Calculated properties

aluminum nitride [P6_3mc], cadmium on an aluminum site at an I1-type (0001) stacking fault, q = -1 by r²SCAN -> Bader charge of Cd (on the site nearest the fault plane) 0.96 e, distance from Cd to its nearest atom (on the site nearest the fault plane) 2.164 Å, Bader charge of Cd (far from the fault) 0.97 e, distance from Cd to its nearest atom (far from the fault) 2.163 Å
monolayer PtSe2 on monolayer HfSe2 in antiparallel AbC BaC stacking, site letters run upward, cations lowercase and anions uppercase, layers constrained to equal in-plane lattice constants by rev-vdW-DF2 (remark: not checked against measurements; sensitive to the choice of valence shells) -> energy relative to AbC AcB stacking 16.69 meV per unit cell, interlayer spacing between the facing atomic planes 3.062 Å
low-density amorphous InGaZnO4 (5.53 g/cm³), O atom (bonded to 1 In, 1 Ga and 2 Zn; to 1 Ga and 2 Zn without the defect; 3.53 Å from the defect) at an O vacancy (charge 0; the missing O was bonded to 1 In, 2 Ga and 1 Zn; nearest metals Ga at 1.7 Å, Zn at 1.8 Å, In at 2.4 Å, Ga at 2.5 Å and Ga at 3.4 Å) by r²SCAN (remark: not checked against measurements; a learned potential made the glass; with the core hole its sign may differ) -> initial-state O 1s binding-energy shift (relative to its element's mean in the defect-free film) -0.17 eV, initial-state O 1s binding-energy shift (relative to the same atom without the defect) 0.02 eV
α-cristobalite SiO2(101) slab terminated by 4.9 single Si–OH groups per nm² of surface, etch step (*O)3Ti(OH) + HF(g) → (*O)3TiF + H2O(g) (HF replacing OH; Ti in place of the reacting Si atom), 1.63 nm² surface cell by r²SCAN+rVV10 (remark: a lower adsorbed state, with the proton already passed, may exist) -> zero-point correction to the adsorption energy before reaction 0.09 eV
amorphous Si3N4 film surface with NH2 and NH site densities of 4.3 and 4.3 nm⁻², respectively, reaction N-H* + Ru(dmpd)2 → N-Ru(dmpd)* + Hdmpd (Ru(dmpd)2 = bis(2,4-dimethylpentadienyl)ruthenium) at a full inhibitor layer of acetylacetone (enol) (bound by Hacac + NH2* → C5H7O2* + NH3; 3.4 per nm²), less one molecule per cell,, lateral cell area 1.16 nm², under 10 Pa of gas by transition-state theory on ωB97M-V//r²SCAN+rVV10 (remark: not checked against measurements; a higher saddle may lie on the way; its edge-sharing tetrahedra may be unusually reactive; one patch of a glass that a learned potential made; the slab has a lower form; with estimated vibrations) -> log10 of the net rate per site in s⁻¹, ignoring competing reactions (150 °C) -24.1, log10 of the net rate per site in s⁻¹, ignoring competing reactions (250 °C) -19.9, log10 of the net rate per site in s⁻¹, ignoring competing reactions (350 °C) -17.0
4H-SiC [P63mc], interstitial F, 4H polytype, charge +1, atom: Si with 1 F at 1.68 Å and 3 C at 1.83 to 1.85 Å, 1.7 Å from the defect by HSE06 ΔSCF on r²SCAN geometries (remark: such values missed their lab check; the frozen core may make Si's shifts 10 to 20% too large) -> core-level Si 2p binding-energy shift (relative to the same site in the perfect crystal) 1.48 eV, core-level Si 2p binding-energy shift (relative to the mean over Si's sites in the perfect crystal) 1.46 eV
delta-tungsten carbide by rev-vdW-DF2 -> volume 10 Å³/atom [experiment: volume 10.38 Å³/atom (300 K, diffraction)]
wurtzite ZnO alloyed with Mg at 33.3% of the cation sites, (0001) layer biaxially strained by -1%, one Zn32Mg16O48 quasirandom cell, no configurational averaging by PBEsol (remark: not checked against measurements) -> lattice constant a 3.212 Å, lattice constant c 5.232 Å
gaseous IrOCl2⁻, triplet, anion of: dichlorooxoiridium by ωB97X-D3(BJ) -> Ir-O distance 1.716 Å, Ir-Cl distance (center to ligand) 2.308 Å, Cl-Ir-Cl angle 151 degrees, smallest Cl-Ir-O angle 104 degrees, largest Cl-Ir-O angle 105 degrees
iridium oxide [P4_2/mnm], F(i), HF/H2 atmosphere at 1 bar per gas, in the absence of compound formation by r²SCAN (remark: not checked against measurements) -> log10 of the solubility in F atoms per host atom (100 °C) -67.7, log10 of the solubility in F atoms per host atom (400 °C) -39.7, log10 of the solubility in F atoms per host atom (800 °C) -26.6
Σ3 asymmetric tilt GB in fcc Ir, (441) plane of one grain facing (225) of the other, tilt axis [1-10] by PBEsol (remark: not checked against measurements) -> work of separation 5.57 J/m²
gaseous SiH3(OiPr), name: isopropoxysilane by binary-encounter-Bethe (BEB) theory on Hartree-Fock orbitals with an ωB97M-V threshold (remark: not checked against measurements) -> peak total electron-impact ionization cross section 13.1 Å², electron energy at the peak of the ionization cross section 76 eV
a free-standing (100) film of 6 cation layers cut from polar orthorhombic (Pca21) Hf0.5Zr0.5O2, polar axis c, Hf and Zr in alternate planes, 1×2 cell, bare, doped with 1 Si for Hf per 51 Å² cell, dopants in the second cation layer at the face with the lower vacuum level before doping by r²SCAN+rVV10 (remark: not checked against measurements; the doped film is only metastable) -> solution energy (taking up α-cristobalite and giving off monoclinic HfO2) 0.231 eV per Si, change on doping in the vacuum-level step (face with the higher vacuum level before doping minus face with the lower vacuum level before doping) -0.07 eV
reaction Rh(C2H4)(Cp)* → Rh(C2H4)* + (Cp)* on Al/Rh-terminated RhAl(110) by optB88-vdW//rev-vdW-DF2 (remark: this method puts whole depositions too far uphill) -> reaction energy (each species adsorbed separately) 0.00 eV
the gas-phase reaction MoCl5 + cyclo[OSiH2OSiH2] → Mo(OSiH2OSiH2Cl)Cl4, second reactant: a molecular model of a siloxane ring of two Si; surface modeled: silica by PW6B95-D3(BJ)//ωB97X-D3(BJ) (remark: not checked against measurements) -> reaction enthalpy at 298 K -152.4 kJ/mol
EtCpH/Ru(0001), EtCpH: 1-ethylcyclopentadiene by r²SCAN+rVV10//rev-vdW-DF2 (remark: the same calculation in rev-vdW-DF2 missed its lab check) -> adsorption energy (negative if bound) -2.86 eV, formation energy (against CH4(g) and H2(g)) 5.16 eV
amorphous In-Ga oxide (In:Ga = 3:1), O atom (bonded to 4 In; 2.63 Å from the defect) at an O vacancy holding two H (charge +2; as one H on metal and a hydroxyl; the missing O was bonded to 1 In and 2 Ga; nearest metals In at 1.8 Å, Ga at 1.8 Å, Ga at 2.7 Å, Ga at 2.9 Å and Ga at 3.5 Å) by LAK on r²SCAN geometries (remark: such values missed their lab check; a learned potential made the glass) -> quadrupole coupling C_Q of ¹⁷O -2.15 MHz
Ru at the Σ13 symmetric tilt grain boundary of bcc Mo with boundary plane (431) and tilt axis [-111], areal solute density 1/1.01 nm⁻² by r²SCAN (remark: this method missed its lab check) -> segregation energy from a substitutional site in bulk Mo (negative if bound) (most stable site) -0.90 eV
hydroxylated m-HfO2(001) [7.6 bridging OH nm⁻², 1.9 OH nm⁻² → Br], 1.05 nm² surface cell by r²SCAN+rVV10 -> mean Bader charge (added Br bonded to 1 Hf) -0.68 e, mean Br-Hf bond length (added Br bonded to 1 Hf) 2.627 Å
zinc blende Al0.75Sc0.25N with La on 8.33% of the cation sites, stress-free, one quasi-random Al32Sc12La4N48 cell by r²SCAN (remark: not checked against measurements) -> energy relative to the wurtzite phase 102.3 meV per formula unit
hydrogen-terminated Si(001)-2×1 surface, in-plane strain −1.5% (positive = tensile), reaction BH3(g) + H* → BH2* + H2(g) (exchange with a surface group; the two bonds swap partners) at a surface Si atom, 2.29 nm² surface cell by r²SCAN+rVV10 (remark: not checked against measurements; a higher saddle may lie on the way; no saddle was found) -> activation barrier (from the adsorbed state) 0.82 eV
W(110) (bare) against a-Si3N4 terminated by NH2 at 4.3 per nm² and NH at 4.3 per nm², initial uptake of tetraisopropoxohafnium after the inhibitor acetic acid (100 Pa; a full layer wherever it stays), p_precursor = 10 Pa by transition-state theory on rev-vdW-DF2//r²SCAN+rVV10 (no better than guessing on published processes) (remark: this method missed its lab check on sticking probabilities; first steps on ideal surfaces, not a film's selectivity; one patch of a glass that a learned potential made; the slab has a lower form; this approach missed its lab check on selectivity; uptake on W(110) is rough) -> log10 of the uptake rate on W(110) over that on Si3N4 (150 °C) -32.2, log10 of the uptake rate on W(110) over that on Si3N4 (250 °C) -26.0, log10 of the uptake rate on W(110) over that on Si3N4 (350 °C) -21.8
gaseous Ta(NtBu)H2⁺, singlet, cation of: (tert-butylimido)dihydridotantalum by ωB97X-D3(BJ) -> zero-point energy 3.836 eV
gas-phase dissociative ionization e⁻ + BH(OiPr) → BH⁺ + OiPr + 2 e⁻ by ωB97M-V//ωB97X-D3(BJ) (remark: not checked against measurements) -> thermochemical threshold energy at 0 K 14.83 eV